When AuNi2InSb (P3m1, #156) is calculated with GGA-PBEsol (remark: without LO-TO splitting), the highest-frequency Γ mode without LO–TO splitting is 240 cm^-1.
When SiO2 (P2_1/c, #14) (-1.5% biaxial strain in the (100) plane) is calculated with r²SCAN (remark: without LO-TO splitting), the highest-frequency Γ mode without LO–TO splitting is 1272 cm^-1. Experiment gives unstrained SiO2 (rutile (stishovite), P42/mnm) a highest zone-centre phonon of 967 cm⁻¹ (Raman scattering).
When Cs2Na2HgSb2 (R-3m, #166) is calculated with GGA-PBEsol (remark: without LO-TO splitting), the highest-frequency Γ mode without LO–TO splitting is 195 cm^-1.
We ran MACE-MPA-0 (machine-learned potential) on ordered CoGa0.75Al0.25 (R-3m, #166) (remark: without LO-TO splitting) and found that its highest-frequency Γ mode without LO–TO splitting is 308 cm^-1.
When Cu3P2 (P4_2/nmc, #137) is calculated with MACE-MPA-0 (machine-learned potential) (remark: without LO-TO splitting), the highest-frequency Γ mode without LO–TO splitting is 336 cm^-1.
When Ga5Al2As5Sb2 (R3m) is calculated with PET-OMAD-S+D3(BJ) (machine-learned potential) (remark: without LO-TO splitting), the highest-frequency Γ mode without LO–TO splitting is 369 cm^-1.
When ordered Ga0.25Al0.75P0.75Sb0.25 (R3m, #160) is calculated with LDA (remark: without LO-TO splitting), the highest-frequency Γ mode without LO–TO splitting is 419 cm^-1.
We ran EAM (force field) on Fe2Co2Cu5Au3 (Cm, #8) (remark: without LO-TO splitting) and found that its highest-frequency Γ mode without LO–TO splitting is 237 cm^-1.
When UCo2Ge2 (I4/mmm, #139) (+2.4% biaxial strain in the (001) plane) is calculated with GGA-PBEsol (remark: without LO-TO splitting), the highest-frequency Γ mode without LO–TO splitting is 295 cm^-1.
When WPtGe (Pnma, #62) is calculated with GGA-PBEsol (remark: without LO-TO splitting), the highest-frequency Γ mode without LO–TO splitting is 271 cm^-1.
We ran MACE-MPA-0 (machine-learned potential) on La4BiSbS4 (P4/mmm, #123) (remark: without LO-TO splitting) and found that its highest-frequency Γ mode without LO–TO splitting is 280 cm^-1.
We ran MACE-MPA-0 (machine-learned potential) on Zr3GaC (Cmcm, #63) (remark: without LO-TO splitting) and found that its highest-frequency Γ mode without LO–TO splitting is 408 cm^-1.
We ran PET-OMat-S (machine-learned potential) on MgRuGa (Cmcm) (remark: without LO-TO splitting) and found that its highest-frequency Γ mode without LO–TO splitting is 342 cm^-1.
We ran GGA-PBEsol on NaBaAs (P-62m, #189) (remark: without LO-TO splitting) and found that its highest-frequency Γ mode without LO–TO splitting is 188 cm^-1.
When HfTa2N (P4/nmm, #129) is calculated with GGA-PBEsol (remark: without LO-TO splitting), the highest-frequency Γ mode without LO–TO splitting is 578 cm^-1.
We ran GGA-PBEsol on FeCo2S4 (C2/m, #12) (remark: without LO-TO splitting) and found that its highest-frequency Γ mode without LO–TO splitting is 416 cm^-1.